DFT results

r2SCAN gives ZnBeS2 [#115] (temperature: 300) a lattice thermal conductivity along c at 300 K by the Boltzmann equation in r2SCAN of 20.74 W/(m K).
r2SCAN predicts that GaGeCN [#156] (temperature: 300) has a lattice thermal conductivity along c at 300 K by the Boltzmann equation in r2SCAN of 162.77 W/(m K).
r2SCAN predicts that CuInSeS [#25] (temperature: 300) has a lattice thermal conductivity along c at 300 K by the Boltzmann equation in r2SCAN of 6.72 W/(m K).
r2SCAN gives CaV6O16 [#6] (temperature: 300) a lattice thermal conductivity along c at 300 K by the Boltzmann equation in r2SCAN of 1.74 W/(m K).
Measurements on Th3Sb4 (I-43d) find a thermal conductivity of 7.48 W/(m K). r2SCAN gives Th3P4-type Th3Sb4 (temperature: 300) a lattice thermal conductivity along c at 300 K by the Boltzmann equation in r2SCAN of 2.81 W/(m K).
In the lab, PbMoO4 (I41/a) shows a thermal conductivity of 1.5 W/(m K) (along c). r2SCAN gives wulfenite (PbMoO4) [I41/a] (temperature: 300) a lattice thermal conductivity along c at 300 K by the Boltzmann equation in r2SCAN of 1.22 W/(m K).
Experimentally, SnS (Pnma) has a thermal conductivity of 2.42 W/(m K) (single crystal, 300 K, light flash and DSC). r²SCAN+rVV10 predicts that α-tin monosulfide (temperature: 300) has a lattice thermal conductivity along c at 300 K by the Boltzmann equation in r2SCAN of 1.79 W/(m K).
r²SCAN+rVV10 gives ordered MgSe0.5S0.5 [#115] (temperature: 300) a lattice thermal conductivity along c at 300 K by the Boltzmann equation in r2SCAN of 16.96 W/(m K) and a rise in the lattice thermal conductivity in r2SCAN with dispersion forces at 300 K with one isotope of each element of 7.1 %.